GGA-PBEsol gives CdHg<sub>3</sub>SeTe<sub>3</sub> (Amm2) (remark: without LO-TO splitting) a highest phonon wavenumber at q = 0 (without LO–TO splitting) of 158 cm⁻¹.
HSE06 predicts that Rb<sub>2</sub>TeO<sub>3</sub> (rubidium tellurite) (P321) (under biaxial strain of -1.5% in the (0001) plane) has a volume of 23 Å³/atom. As measured, unstrained Rb2TeO3 (C2/m) has a volume of 22.73 Å³/atom (diffraction).